| formula | space group | case | functional | remark | result | expt. |
|---|---|---|---|---|---|---|
| HfVPtSe6 | P3m1 | +1% isotropic strain within the (11-20) plane | PBE+D3(BJ) | - | cell parameter a 3.667 Å; length of lattice vector c 16.90 Å; mass per unit volume 7.642 g/cm^3; mean nearest-neighbour (NN) spacing 2.565 Å; shortest V–neighbor distance in the first coordination shell 2.531 Å; longest V bond length in the first coordination shell 2.562 Å | - |
| SrMgHfTiO6 | F-43m | 8 GPa | DFT-PBEsol | - | cell parameter a 7.802 Å; mass per unit volume 6.074 g/cm^3; mean nearest-neighbour (NN) spacing 2.081 Å; shortest O–neighbor distance in the first coordination shell 1.899 Å; longest O bond length in the first coordination shell 2.002 Å; relative volume change -3.936 % | - |
| CdZnMo2O8 | P2 | - | DFT-PBEsol | - | cell parameter a 4.833 Å; lattice parameter b 5.840 Å; length of lattice vector c 4.939 Å; mass per unit volume 5.928 g/cm^3; mean nearest-neighbour (NN) spacing 1.868 Å; conventional unit-cell parameter β 90.52 degrees | - |
| ordered SnS0.5Se0.5 | Pmn21 | - | rVV10 | - | cell parameter a 4.156 Å; lattice parameter b 11.70 Å; length of lattice vector c 4.520 Å; mass per unit volume 5.267 g/cm^3; mean nearest-neighbour (NN) spacing 2.747 Å; shortest Se–neighbor distance in the first coordination shell 2.825 Å | - |
| VNbO4 | Cmmm | -1% biaxial strain in the (010) plane | DFT-PBEsol | - | cell parameter a 6.503 Å; lattice parameter b 6.692 Å; length of lattice vector c 2.925 Å; mass per unit volume 5.424 g/cm^3; mean nearest-neighbour (NN) spacing 1.957 Å; shortest O–neighbor distance in the first coordination shell 1.940 Å | - |
| ordered Sc0.8In0.2N | C2/m | [100] axis strained uniaxially by -1% | DFT-PBEsol | - | cell parameter a 10.43 Å; lattice parameter b 3.198 Å; length of lattice vector c 7.783 Å; mass per unit volume 5.335 g/cm^3; mean nearest-neighbour (NN) spacing 2.204 Å; shortest Sc–neighbor distance in the first coordination shell 2.183 Å | - |
| PtCrO3 | R-3 | - | PBE+U | - | cell parameter a 5.274 Å; length of lattice vector c 14.10 Å | - |
| MnP-type NiSi | Pnma | - | DFT-PBEsol | - | cell parameter a 5.117 Å; lattice parameter b 3.352 Å; length of lattice vector c 5.506 Å; mass per unit volume 6.102 g/cm^3; mean nearest-neighbour (NN) spacing 2.265 Å; shortest Ni–neighbor distance in the first coordination shell 2.265 Å | a = 5.173, b = 3.338, c = 5.605 Å (diffraction, on the paper's own axes), density = 5.92 g/cm³ (orthorhombic, theoretical density) |
| CaZnSeTe | R3m | 6 GPa | DFT-PBEsol | - | cell parameter a 3.974 Å; length of lattice vector c 19.56 Å; mass per unit volume 5.809 g/cm^3; mean nearest-neighbour (NN) spacing 2.732 Å; shortest Zn–neighbor distance in the first coordination shell 2.689 Å; longest Zn bond length in the first coordination shell 2.732 Å | - |
| Mo2Re2ZnAl | Cm | +3.6% isotropic strain within the (100) plane | DFT-PBEsol | - | cell parameter a 9.179 Å; lattice parameter b 3.238 Å; length of lattice vector c 6.500 Å; mass per unit volume 12.08 g/cm^3; mean nearest-neighbour (NN) spacing 2.660 Å; shortest Zn–neighbor distance in the first coordination shell 2.712 Å | - |
| GaIn5N6 | P3m1 | -1.2% uniaxial strain along [0001] | DFT-PBEsol | - | cell parameter a 3.491 Å; length of lattice vector c 16.76 Å; mass per unit volume 6.834 g/cm^3; mean nearest-neighbour (NN) spacing 2.097 Å; shortest N–neighbor distance in the first coordination shell 1.924 Å; longest N bond length in the first coordination shell 2.172 Å | - |
| ordered LiTa0.5Nb0.5PCl | P-6m2 | - | DFT-PBEsol | - | cell parameter a 3.340 Å; length of lattice vector c 42.50 Å; mass per unit volume 5.104 g/cm^3; mean nearest-neighbour (NN) spacing 2.464 Å | - |
| HfTaTi2Si4 | Pmmm | 12 GPa | DFT-PBEsol | - | cell parameter a 3.543 Å; lattice parameter b 4.247 Å; length of lattice vector c 7.517 Å; mass per unit volume 8.332 g/cm^3; mean nearest-neighbour (NN) spacing 2.571 Å; shortest Ta–neighbor distance in the first coordination shell 2.584 Å | - |
| BiO2 | P42/mnm | 4 GPa | DFT-r2SCAN | - | cell parameter a 5.052 Å; length of lattice vector c 3.524 Å; mass per unit volume 8.899 g/cm^3; mean nearest-neighbour (NN) spacing 2.197 Å; shortest Bi–neighbor distance in the first coordination shell 2.197 Å; longest Bi bond length in the first coordination shell 2.235 Å | - |
| CsCrCl3 | C2/m | - | DFT-PBEsol | not the ground state | cell parameter a 12.42 Å; lattice parameter b 7.117 Å; length of lattice vector c 6.119 Å; mass per unit volume 3.579 g/cm^3; mean nearest-neighbour (NN) spacing 2.614 Å; conventional unit-cell parameter β 91.22 degrees | - |
| LaNiIn2 | Cmmm | - | DFT-PBEsol | - | cell parameter a 4.506 Å; lattice parameter b 18.64 Å; length of lattice vector c 4.393 Å; mass per unit volume 7.692 g/cm^3; mean nearest-neighbour (NN) spacing 2.744 Å | - |